Ga₄InP₅ (I4̄m2) was studied in HSE, where its calculated band gap Eg equals 2.17 eV.
orthorhombic tricopper germanide (+1.5% equibiaxial strain in (001)) was studied in r²SCAN (remark: doubtful), where its strain-induced change in total energy equals 2.915 meV per atom.
Within GFN1-xTB (tight binding), dhcp palladium is found to have a total energy with respect to the face-centered cubic phase of 13.18 meV per atom.
Within HSE, CsNaS (P6̄m2) (remark: without LO-TO splitting) is found to have a maximum zone-center phonon frequency (no LO-TO splitting) of 239 cm^-1.
Within LDA, Na₂PSe₄Tl (I4̄2m) (at 2 GPa) is found to have a calculated band gap Eg of 1.68 eV.
Al₂In₂NSb₃ (P3m1) was studied in LAK, where its density of states N(E) averaged over approximately EF ± 0.2 eV equals 0.130 states/eV per atom.
Within r²SCAN, Cu₃TaSe₄ (copper tantalum selenide) (P4̄3m) is found to have a ΔEf of -0.44 eV/atom.
In experiments on IrTa (Pmma), the volume is 15.47 Å³/atom (diffraction). Within HSE, IrTa (Cmcm) is found to have an average volume per atom of 16.4 Å^3/atom.
BaBrPtSr (P2₁/m) was studied in HSE, where its density of states N(E) averaged over approximately EF ± 0.2 eV equals 0.298 states/eV per atom, its Hill shear modulus equals 12.50 GPa, its modulus of elasticity (Hill average) equals 32.87 GPa, its Hill-averaged Poisson ratio equals 0.315, its speed of sound (longitudinal, polycrystalline) equals 2.715 km s⁻¹ and its shear sound speed (polycrystalline) equals 1.411 km s⁻¹.
Within r²SCAN, Cs₂Pd₂PtSe₄ (Fmmm) is found to have a ΔEf of -0.87 eV/atom.
Within GGA-PBEsol, Fe₂Ni₂Tl (R3̄m) is found to have a lowest q = 0 optical phonon frequency ν_opt (minus sign if imaginary) of 134.3 cm^-1.
C₂Ge₃Si₃ (Cm) was studied in MS0 (remark: doubtful: it includes the strain energy of another functional's geometry), where its ΔEf equals 0.30 eV/atom.
Within r²SCAN, Li3BiSe3S (Cm) (remark: without LO-TO splitting) is found to have a maximum zone-center phonon frequency (no LO-TO splitting) of 391 cm^-1.
Within optB88-vdW, HfV2C2 (R-3m) is found to have a ΔEf of -0.69 eV/atom.
Within LDA, Sn₃O₄ (tritin tetraoxide) (P2₁/c) (under uniaxial strain of +2% in the [001] direction) is found to have a strain-induced change in total energy of 1.597 meV per atom and a uniaxial stress (tension positive) of 1.750 GPa.
InGaSTe (Pmn21) was studied in PET-MAD-S 1.6 (machine-learned potential) (remark: doubtful: it relaxed to a cell whose proportions differ from the given one's by over 8%), where its compression modulus equals 20 GPa.
Within HSE, Ag₂InTi (P2/m) is found to have a density of states N(E) averaged over approximately EF ± 0.2 eV of 0.467 states/eV per atom and a ⟨vF⟩ of 4.165 10⁵ m/s.
Within SCAN, AlGaIn₂P₄ (I4̄) (remark: doubtful: it includes the strain energy of another functional's geometry) is found to have a ΔEf of -0.46 eV/atom.
Within HSE, CaLa2Te3 (P-3m1) is found to have a lowest q = 0 optical phonon frequency ν_opt (minus sign if imaginary) of 72.43 cm^-1.
InAl5N6 (P31m) was studied in LDA (remark: doubtful: it includes the strain energy of another functional's geometry), where its ΔEf equals -1.42 eV/atom.
Ge₃SSnTe₃ (Pm) was studied in r²SCAN (remark: doubtful: the gap is so narrow that the bands may be inverted), where its hole effective mass mh* harmonically averaged over directions equals 0.114 m_0.
GaSiSb (P-3m1) was studied in WC, where its calculated band gap Eg equals 0.00 eV.
Within GGA-PBEsol, Lu₂Se₄Sr (Fd3̄m) (remark: without LO-TO splitting) is found to have a maximum zone-center phonon frequency (no LO-TO splitting) of 197 cm^-1.
Ge₃SiSn₂ (P3m1) was studied in HSE, where its density of states N(E) averaged over approximately EF ± 0.2 eV equals 0.020 states/eV per atom.